Simulation summary

Experimentally, C9H6FeO8 (P-1) at ambient pressure has a volume of 11.81 Å³/atom (100 K, diffraction).
Q: What does PET-MAD-S 1.6+D3(BJ) (machine-learned potential) give for C9H6FeO8 [P-1] (at 1 GPa)?
A: The average volume per atom is 11 A^3/atom.

Q: What does PBEsol give for Ru6Al5Sn [Cmmm]?
A: The mean density of states in a window of roughly ±0.4 eV centred on E_F is 0.702 states/eV per atom.